First-principles data

r2SCAN gives orthorhombic GaAl<sub>7</sub>Ta<sub>16</sub>O<sub>48</sub> in Fmmm an average volume per atom of 10.8 Å^3/atom.
r²SCAN+rVV10 predicts that tetragonal Zr<sub>2</sub>TaGe<sub>2</sub> in P4/mbm has an average volume per atom of 18.2 Å^3/atom.
r²SCAN+rVV10 gives CsMgBr3 in P63/mmc an average volume per atom of 31.8 Å^3/atom.
PBE0 predicts that monoclinic SrSi<sub>7</sub>N<sub>10</sub> in Pc has an average volume per atom of 11.8 Å^3/atom.
r2SCAN gives monoclinic Sc<sub>5</sub>AsSe<sub>5</sub> in C2/m an average volume per atom of 21.9 Å^3/atom.
r2SCAN predicts that orthorhombic VWO<sub>4</sub> in Pbcn has an average volume per atom of 10.5 Å^3/atom.
Measurements on Ti3Co5B2 (P4/mbm) find a volume of 10.95 Å³/atom (diffraction). r2SCAN predicts that tetragonal Ti<sub>3</sub>Co<sub>5</sub>B<sub>2</sub> in P4/mbm has an average volume per atom of 10.8 Å^3/atom.
r2SCAN predicts that orthorhombic Y<sub>2</sub>Cd<sub>3</sub>In<sub>3</sub> in Pmmm has an average volume per atom of 23.9 Å^3/atom.
r²SCAN+rVV10 predicts that triclinic Pb<sub>27</sub>PdTi<sub>2</sub>O<sub>33</sub> in P1 has an average volume per atom of 17.8 Å^3/atom.
In experiments on HgIn2S4 (Fd-3m), the volume is 22.57 Å³/atom (diffraction). r²SCAN+rVV10 gives HgIn<sub>2</sub>S<sub>4</sub> thiospinel an average volume per atom of 23.1 Å^3/atom.
r2SCAN predicts that CuGeAsTe in Pmn21 has an average volume per atom of 24.3 Å^3/atom.
r2SCAN predicts that orthorhombic V<sub>2</sub>RuGe in Ama2 has an average volume per atom of 13.3 Å^3/atom.
r²SCANh gives monoclinic Ca<sub>2</sub>GaPbN in P2<sub>1</sub>/m an average volume per atom of 21.8 Å^3/atom.
r2SCAN predicts that defect chalcopyrite ZnGa<sub>2</sub>S<sub>4</sub> has an average volume per atom of 20.9 Å^3/atom.
r²SCAN+rVV10 gives cubic TiWRe<sub>2</sub> in Fm-3m an average volume per atom of 15.0 Å^3/atom.
r2SCAN predicts that orthorhombic La<sub>3</sub>SiN in Pnma has an average volume per atom of 25.3 Å^3/atom.